Calculated properties

r2SCAN meta-GGA run on Au2Zn3 [P-3m1] finished: V/N = 17.2 Å^3/atom
MACE-MPA-0 (machine-learned potential) run on LaY2Fe2Ni7 [C2] finished: V/N = 15.1 Å^3/atom
r2SCAN+D3(BJ) run on triclinic ReSeTe [P-1] finished: V/N = 23.5 Å^3/atom
r2SCAN meta-GGA run on V4CrW [P2/m] finished: V/N = 13.3 Å^3/atom
DFT (PBEsol) run on tetragonal ordered Ga0.4Al0.6As0.6Sb0.4 [I-4m2] finished: V/N = 25.3 Å^3/atom
SevenNet-l3i5 (machine-learned potential) run on cubic BaPbHfZrO6 [F-43m] finished: V/N = 14.9 Å^3/atom
r2SCAN meta-GGA run on tetragonal Hf5Co4Zn [P4/mmm] (remark: doubtful) finished: V/N = 16.3 Å^3/atom
PET-OMat-S (machine-learned potential) run on hexagonal ThPtIn [P-62m] finished: V/N = 23.6 Å^3/atom
PET-OMat-S (machine-learned potential) run on cubic Hf2FeCu [Fm-3m] finished: V/N = 16.1 Å^3/atom
DFT (PBEsol) run on cubic PtSe [Fm-3m] finished: V/N = 17.7 Å^3/atom
MS1 run on tetragonal Cs2MgCl4 [I4/mmm] finished: V/N = 32.4 Å^3/atom; vs measured: Cs2MgCl4 (Pnma): volume 34.72 Å³/atom (diffraction)
PET-MAD-S 1.6 (machine-learned potential) run on Sc6PtSe5 [C2/m] finished: V/N = 21.1 Å^3/atom
SevenNet-0 (machine-learned potential) run on tetragonal Ba3Ti2O7 [I4/mmm] finished: V/N = 14.7 Å^3/atom
PET-OMat-S (machine-learned potential) run on cubic InNiGe [F-43m] finished: V/N = 17.9 Å^3/atom
r2SCAN meta-GGA run on Sr2CaAs2O8 [R-3m] finished: V/N = 13.6 Å^3/atom
r2SCAN meta-GGA run on orthorhombic FeAl5 [Pmma] finished: V/N = 14.7 Å^3/atom
SevenNet-0 (machine-learned potential) run on monoclinic YSeO3F [P21/m] finished: V/N = 17.2 Å^3/atom
DFT (PBEsol) run on rhombohedral CaZrO3 [R-3] finished: V/N = 13.4 Å^3/atom; vs measured: CaZrO3 (Pm-3m): volume 12.99 Å³/atom (diffraction)
r2SCAN meta-GGA run on tetragonal Ta4FeCo [I422] finished: V/N = 15.4 Å^3/atom
SOGGA run on monoclinic Hg6TeSSe4 [Cm] finished: V/N = 28.9 Å^3/atom
r2SCAN+D3(BJ) run on rhombohedral MgSc2O [R3m] finished: V/N = 17.1 Å^3/atom
r2SCAN meta-GGA run on LaCoIr [Imma] finished: V/N = 17.4 Å^3/atom
PET-OMat-S (machine-learned potential) run on triclinic La8Bi2Sb3AsTe2 [P-1] finished: V/N = 34.6 Å^3/atom
DFT (PBEsol) run on orthorhombic Ta2TiNb3Mo10 [Amm2] finished: V/N = 15.9 Å^3/atom